Computed values

Task: estimate the r²SCAN+D4 result for Be2Zn3S5 (R3m).
Answer: volume 17.3 Å³ per atom

Task: estimate the GGA-PBEsol result for Bi2La (Cmmm).
Answer: volume 30.9 Å³ per atom

Task: estimate the r²SCAN result for AlIn5P3Sb3 (Amm2).
Answer: volume 24.3 Å³ per atom

Task: estimate the MEAM (force field) result for CsCl-type TiNi (at 4 GPa).
Answer: volume 13.1 Å³ per atom
Experiment gives TiNi (P21/m) at ambient pressure a volume of 13.73 Å³/atom (diffraction).

Q: What does GFN1-xTB (tight binding) give for AlGaP2 (P3m1)?
A: The volume is 21.9 Å³ per atom.

Q: What does r²SCAN give for Al2Au6Ni3Ir (P3m1)?
A: The volume is 15.9 Å³ per atom.

Task: estimate the MS-PBEl result for AlTi2 (Cmcm).
Answer: volume 16.7 Å³ per atom

Q: What does r²SCAN+D3(BJ) give for Ge3S2Se2Te2 (P3m1)?
A: The volume is 23.1 Å³ per atom.

Task: estimate the r²SCAN+D3(BJ) result for Pt3VS3Se5 (P3m1).
Answer: volume 20.1 Å³ per atom

Q: What does SevenNet-0+D3(BJ) (machine-learned potential) give for HfCdF6 (P4/mmm) (-0.75% biaxial strain in the (001) plane)?
A: The volume is 20.6 Å³ per atom.

Q: What does GGA-PBEsol give for Ga6InP3Sb4 (R3m)?
A: The volume is 25.6 Å³ per atom.

Q: What does PET-OMat-S (machine-learned potential) give for metallic rhodium (R-3m)?
A: The volume is 14.1 Å³ per atom.
In experiments on Rh (Fm-3m), the volume is 13.75 Å³/atom (diffraction).

Task: estimate the MS1 result for SnPb3Se2Te2 (P4/mmm) (-1.5% uniaxial strain along [110]).
Answer: volume 30.8 Å³ per atom

Q: What does rVV10 give for Zr2WNbS8 (P3m1) (at 1 GPa)?
A: The volume is 20.6 Å³ per atom.

Task: estimate the r²SCAN result for Zr4CaSr3O12 (P-42m).
Answer: volume 13.8 Å³ per atom

Task: estimate the r²SCAN result for In3AlGaPAs4 (C2) (-4.5% biaxial strain in the (100) plane).
Answer: volume 24.3 Å³ per atom